1. LaNi2P2 (No. 139), +1% [110] uniaxial strain: PET-MAD-S 1.6 (machine-learned potential) (remark: doubtful: it relaxed to a cell whose proportions differ from the given one's by over 8%) cell volume per atom 15.8 Å³/atom [experimental value: unstrained LaNi2P2 (I4/mmm): volume = 15.47 Å³/atom (diffraction)]
2. InCoO3 (No. 221): DFT (LDA) D(E) averaged from about 0.2 eV below to about 0.2 eV above E_F 0.744 states/eV per atom, spin polarization P close to the Fermi level -70.99 %, largest atomic spin magnetic moment 1.227 μ_B
3. ZrSnCl8 (No. 3): PBE+D3(BJ) cell volume per atom 27.5 Å³/atom
4. HfGe5N8 (No. 82): HSE06@PBE calculated energy gap 2.76 eV
5. Ge3Si5 (No. 25): PET-OMat-S (machine-learned potential) enthalpy of formation 0.02 eV per atom
6. CoCuGeSi (No. 6), +1.6% [010] uniaxial strain: MACE-MPA-0 (machine-learned potential) cell volume per atom 13.3 Å³/atom
7. Pb4As (No. 139): MACE-MPA-0 (machine-learned potential) cell volume per atom 29.8 Å³/atom
8. cubic BaZrO3 (Pm-3m), -2% uniaxial strain along [111]: HSE06@PBE calculated energy gap 4.90 eV [experimental value: unstrained BaZrO3 (cubic perovskite, Pm-3m): band gap = 5.33 eV]
9. CdI2-type GeSe2, at the lattice parameters of SnSe2: r²SCAN+rVV10 Fermi-surface average of v_F 3.258 10⁵ m/s
10. Si6C4SnGe (No. 1), (001) biaxial strain, ε = +0.5%: DFT (r2SCAN) unit-cell parameter a 3.210 Å, b-axis lattice constant 5.687 Å, lattice constant c 9.199 Å, crystallographic density D_x 4.095 g/cm^3, mean NN distance 2.007 Å, minimum first-shell coordination distance d_min of Sn 2.477 Å
11. B1 RbI, pressurized to 3 GPa: rSCAN harmonic mean of the directional hole effective masses 0.909 m₀
12. TiTaRuCu (No. 216): DFT (r2SCAN) cell volume per atom 15.0 Å³/atom